We ran r2SCAN meta-GGA on Mg2Cd2ZnS5 (Imm2, orthorhombic) and found that its CBM effective mass is 0.22 m0. When CuGeBiTe (R3m, rhombohedral) is calculated with r2SCAN+D3(BJ)-ATM, the formation enthalpy is 0.04 eV/atom. When LiY2AuO2Te2 (P-4m2) is calculated with r2SCAN meta-GGA, the harmonic average of the effective mass of holes over crystal directions is 0.454 m0. We ran MEAM (force field) on hcp titanium (-1% uniaxial strain along [11-20]) and found that its mean atomic volume is 17.5 Å³ per atom. When unstrained Ti (P63/mmc) is measured, the volume is 17.66 Å³/atom (diffraction). When ScGa2AlN4 (Pmm2, orthorhombic) is calculated with SevenNet-0 (machine-learned potential) (remark: without LO-TO splitting), the highest Γ-point phonon frequency is 690 cm-1. When CaYZn2Ge2 (P-3m1, trigonal) is calculated with DFT (PBEsol), the density ρ is 5.492 g/cc, the mean distance to the closest neighbouring atom is 2.646 Å, the lattice constant a is 4.177 Å, the c is 8.104 Å and the average distance from the Zn site to its 3 nearest neighbors is 2.416 Å. We ran r2SCAN meta-GGA on MgZnAl (I4mm, tetragonal) and found that its formation enthalpy is -0.01 eV/atom. We ran rVV10 on ZrSn2S5Se (P3m1, trigonal) and found that its c13 is 14.43 GPa, its c33 is 35.83 GPa, its c44 is 8.69 GPa and its Poisson's ratio νH in the Hill approximation is 0.263. We ran HSE06 hybrid DFT on TlIn3Br4 (Cmmm, orthorhombic) and found that its calculated band-gap energy is 1.83 eV. When LaY2Rh3C6 (C2, monoclinic) is calculated with DFT (PBEsol) (remark: doubtful: it relaxed to a cell whose proportions differ from the given one's by over 8%), the formation enthalpy is -0.35 eV/atom. When Sc4IrZn3 (P4/mmm, tetragonal) is calculated with HSE06 hybrid DFT, the lowest zone-centre optic mode frequency (negative when imaginary) is 58.92 cm-1. When Hg3Se2Te (P3m1) is calculated with DFT (PBEsol) (remark: without LO-TO splitting), the highest Γ-point phonon frequency is 171 cm-1. When KNaMg2As2 (P4mm) is calculated with MN15, the calculated smallest direct gap is 2.931 eV. We ran HSE06 hybrid DFT on Rb2ZnO2 (Ibam) and found that its mean atomic volume is 19.1 Å³ per atom. Measurements on Rb2ZnO2 (P21/c) find a volume of 21.15 Å³/atom (diffraction). We ran MACE-MPA-0 (machine-learned potential) on K2TlTaSe4 (I-42m, tetragonal) and found that its formation enthalpy is -0.96 eV/atom. When Al3B2P3As2 (R3m, rhombohedral) (+1.5% biaxial strain in the (0001) plane, other dimensions held) is calculated with HSE06 hybrid DFT, the lowest zone-centre optic mode frequency (negative when imaginary) is 71.72 cm-1. We ran PET-OMAD-S (machine-learned potential) on Lu3TaN4 (Cmmm, orthorhombic) and found that its mean atomic volume is 11.9 Å³ per atom. We ran HLE17 on TeSePtS6 (Cm, monoclinic) and found that its harmonic average of the effective mass of holes over crystal directions is 1.002 m0. When AgZn2AlO4 (I-42m, tetragonal) is calculated with r2SCAN meta-GGA, the mean atomic volume is 12.1 Å³ per atom. When MgSb4O8 (P-1) is calculated with DFT (PBEsol), the formation enthalpy is -1.43 eV/atom. When Ag3NbSe4 (P-43m, cubic) is calculated with r2SCAN meta-GGA (remark: without LO-TO splitting), the highest Γ-point phonon frequency is 282 cm-1. When Cs3InP2 (Ibam) is calculated with r2SCAN+D4+SOC, the formation enthalpy is -0.50 eV/atom. When CuAl7 (P-1, triclinic) (on the lattice of AgAl7) is calculated with r2SCAN meta-GGA, the electron-phonon coupling constant λ is 0.541 and the electronic MFP λe (T = 300 K) is 11.61 nm. We ran DD-r2SCANH on CsNaSeF6 (P312) (+1% biaxial strain in the (0001) plane) and found that its calculated smallest direct gap is 8.653 eV.